Simulation summary

DFT (r2SCAN) predicts that Fe13Co3 in P4/mmm has a shear modulus of 89 GPa and a Young's modulus of 232 GPa.

DFT (r2SCAN) gives the (212) surface of NiGaSn in Pnma (no spin) a work function of 4.48 eV.

DFT (LDA) predicts that rock-salt ScS in Fm-3m has a shear modulus of 64 GPa and a Young's modulus of 164 GPa.

DFT (r2SCAN) gives the rubidium lithium zinc oxide RbLiZn3O4 in Cm a density of 5.16 g/cm³, an energy above competing phases of 6 meV/atom and a cohesive energy of 3.68 eV/atom.

AFQMC on cohesion (against r2SCAN+rVV10) predicts that chalcopyrite MgSiAs2 in I-42d has a correction by AFQMC to the cohesive energy of -0.14 eV per atom.

DFT (r2SCAN) gives Gd2S3-type Y2O3 in Pnma a volume of 12.8 Å³/atom. Experimentally, Y2O3 (Ia-3) has a volume of 14.87 Å³/atom (diffraction).

hybrid DFT (HSE06) predicts that KSbP2S6 in P21 has a calculated least direct gap of 3.17 eV. As measured, KSbP2S6 (P21) has a band gap of 2.9 eV (powder, 295 K, UV-vis diffuse reflectance).

DFT (r2SCAN) predicts that SrIr4Si3 in P4/mmm has a shear modulus of 85 GPa and a Young's modulus of 211 GPa.

DFT (r2SCAN) gives intermetallic Y12Co6Ga in Im-3 a largest atomic moment of 1.02 μB, a magnetisation of 0.03 T, a size of the spin polarisation at Fermi level of 43 % and a lead of parallel spins over the best other order of 14 meV per magnetic atom.

derived from the RPA on the spins' coupling (on r2SCAN+U's orbitals) gives LiV3O3F7 in P1 (remark: too small to rank the orders) a lead of the best antiparallel order over parallel spins by the RPA of 5 meV per magnetic atom.

DFT (r2SCAN) gives the tantalum nickel phosphide TaNiP in P-62m a net magnetic moment of 0.00 μB/atom.

DFT (r2SCAN) gives the lithium lanthanum phosphide Li4LaP2 in R-3m a shear modulus of 45 GPa and a Young's modulus of 107 GPa.